Computed values

At the PET-OMAD-S (machine-learned potential) level, TaPbGe2 in P-4m2 shows a volume of 28 Å³ per atom.
According to PBE+D3(BJ), titanium(IV) sulfide in P$\bar{3}$m1, trigonal (+1.5% equibiaxial strain in (0001)) (remark: doubtful) has a N(E) within ~0.2 eV of E$_F$ of 0.155 states/eV per atom.
At the DFT (r2SCAN) level, ordered InP$_{0.5}$As$_{0.5}$ in P3m1, trigonal shows a Debye temperature from elastic constants of 273.0 K.
At the RPBE level, AgGaSSe in Pc, monoclinic (P1 ordering, 50% unlike pairs) shows a volume of 26 Å³ per atom.
At the DFT-PBEsol level, potassium niobium oxide in Amm2, orthorhombic (+2% equibiaxial strain in (100)) shows a volume of 13 Å³ per atom. Experiment gives unstrained KNbO3 (Amm2) a volume of 12.94 Å³/atom (diffraction).
According to r2SCAN+rVV10, Ru$_2$CoPtAl$_4$ in Cmmm, orthorhombic has a net spin moment of 0.1 μB per atom.
According to DFT-PBEsol, CsAgO in I4/mmm (started as I4/m) has an E$_f$ of -0.8 eV per atom.
At the revTPSS level, Tl$_2$CdSe$_2$O$_6$ in R$\bar{3}$m, rhombohedral (remark: doubtful) shows a CBM effective mass of 0.75 m_e.
According to PBE+U, GdPt$_2$Sn$_2$ in P4/nmm, tetragonal has a lattice constant a of 4.523 Å and a lattice constant c of 11.00 Å.
At the DFT-PBE level, Au$_2$CuSn in P3m1, trigonal shows a N(E) within ~0.2 eV of E$_F$ of 0.391 states/eV per atom.
According to PBEsol+SOC, PbGe$_3$ in P$\bar{4}$m2, tetragonal (with the lattice vectors of SnGe$_3$) (remark: doubtful) has a N(E) within ~0.2 eV of E$_F$ of 0.104 states/eV per atom.
At the rev-vdW-DF2 level, BaPd$_2$P$_2$ in I4/mmm, tetragonal (I4/mmm before relaxation) shows a N(E) within ~0.2 eV of E$_F$ of 0.412 states/eV per atom, a Voigt–Reuss–Hill shear modulus of 44.04 GPa, a Young's modulus E in the Hill approximation of 113.7 GPa, a ΔE relative to P4/mmm of 35.61 meV atom⁻¹, a ν$_{VRH}$ of 0.290 and a speed of sound (longitudinal, polycrystalline) of 4.590 km/s.
At the DFT-PBEsol level, HfZr2TiN4 in Pmm2 (+2% biaxial strain in the (001) plane, other dimensions held) shows a strain energy per atom of 17.37 meV atom⁻¹ and a mean in-plane stress σ$_∥$ (positive = tensile) of 12.15 GPa.
At the MEAM (force field) level, Co$_2$Pd in P$\bar{3}$m1, trigonal (remark: without LO-TO splitting) shows a highest-frequency Γ mode without LO–TO splitting of 303 cm⁻¹.
At the DFT (LDA) level, SnGeSeTe in Pmc2$_1$, orthorhombic (+2% equibiaxial strain in (100)) shows a calculated min. direct gap of 0.660 eV.
At the DFT-PBEsol level, Co$_2$PtNiSi$_4$ in Pm, monoclinic (-2% equibiaxial strain in (001)) shows a lattice constant a of 5.040 Å, a b-axis length of 3.261 Å, a lattice constant c of 5.902 Å, a density of 8.286 g/cm³, a nearest-neighbor distance averaged over all atoms of 2.265 Å and a minimum distance from Co to its nearest neighbors of 2.211 Å.